DFT results

Crystal & Space group & measured & Functional & Remark & Maximum zone-center phonon frequency (no LO-TO splitting) [cm-1] \\
\hline
orthorhombic NbO9RbS2 & Pnma & - & DFT (r2SCAN) & has imaginary modes; without LO-TO splitting & 1343 \\
tetragonal Cs3WCl7 (cesium tungsten chloride) & P4/mbm & - & r2SCAN+U+rVV10 & has imaginary modes; without LO-TO splitting & 352 \\
monoclinic K3NdO8P2 & P21/m & - & DFT (r2SCAN) & has imaginary modes; without LO-TO splitting & 1102 \\
trigonal silver aluminum disulfide & P3m1 & - & DFT (r2SCAN) & without LO-TO splitting & 445 \\
hexagonal InGa3Se4 (indium gallium selenide) & P63mc & - & r2SCAN+rVV10 & without LO-TO splitting & 303 \\
rhombohedral Hg-In compound HgIn & R-3m & - & DFT (r2SCAN) & without LO-TO splitting & 121 \\
tetragonal cobalt digermanide & I4/mcm & - & DFT (r2SCAN) & without LO-TO splitting & 323 \\
Zn5TeSe4 & R3m & - & DFT (r2SCAN) & without LO-TO splitting & 239 \\
Ca2MnRhO6 & P21/m & - & r2SCAN+U & without LO-TO splitting & 638 \\
wurtzite aluminium antimonide & - & AlSb (F-43m): highest zone-centre phonon 319 cm⁻¹ (infrared reststrahlen reflectivity) & r2SCAN+rVV10 & without LO-TO splitting & 328 \\
BaIn2F8 & C2/m & - & DFT (r2SCAN) & without LO-TO splitting & 470 \\
monoclinic SrIrCl6 (strontium iridium chloride) & C2/c & - & r2SCAN+rVV10 & without LO-TO splitting & 356 \\